| Compound | Space group | Case | Method | Volume [Å³ per atom] | experiment |
|---|---|---|---|---|---|
| CsNa2H3 | Immm, orthorhombic | - | r2SCAN+D3(BJ) | 19 | - |
| WMoRhPt | Pmmm, orthorhombic | - | GAM | 15 | - |
| YScAg4 | C2/m, monoclinic | - | OFR2 | 19 | - |
| PdSb2 (palladium diantimonide) | Pnnm, orthorhombic | - | HSE06 | 24 | PdSb2 (Pa-3): volume = 22.45 Å³/atom (diffraction) |
| Cs2LiTlCl6 | Fm-3m, cubic | +1.5% (001) biaxial strain | r2SCAN+D3(BJ)-ATM | 28 | - |
| NbTaSi2C4 | P3m1, trigonal | -2.4% strain applied along the [11-20] axis | r2SCAN | 12 | - |
| ferroelectric LiNbO3 | R3c | - | r2SCAN | 11 | volume = 10.55 Å³/atom (diffraction) |
| MgCd3HgSeTe4 | Cm | - | r2SCAN | 34 | - |
| ZrNbMo | Imma | - | r2SCAN | 19 | - |
| Cu2Sc2STe3 | C2, monoclinic | +1% (100) biaxial strain | r2SCANh+SOC | 24 | - |
| In2S (indium(I) sulfide) | Cmcm, orthorhombic | -3% (001) biaxial strain | r2SCAN+D4+SOC | 23 | - |
| Hf2TiSe3Te3 | P3m1, trigonal | +4.5% strain applied along the [11-20] axis | HSE06+D3(BJ) | 25 | - |
| Ge5Si | I-4m2, tetragonal | -0.8% (001) biaxial strain | PBEsol | 22 | - |
| CoNiB2 | Amm2, orthorhombic | - | rMS-RPBEl | 8 | - |
| Rb2AgZrOF5 | I4mm | - | r2SCAN | 18 | - |
| ZnLaRu2Ge2 | P4mm | - | rev-vdW-DF2 | 19 | - |